When Mn6GeGa in No. 38 is calculated with PBEsol, the formation energy is -0.05 eV atom⁻¹.

We ran HSE06 on gallium arsenate in No. 20 and found that its average volume per atom is 15.8 A^3/atom. When GaAsO4 (P3121) is measured, the volume is 13.63 Å³/atom (293 K, diffraction).

We ran rev-vdW-DF2 on RuIr in P-6m2 and found that its DOS within ~0.2 eV of EF is 0.884 states/eV per atom.

When Li2Mn2TiSe6 in P-31m is calculated with r2SCAN, the formation energy is -1.10 eV atom⁻¹.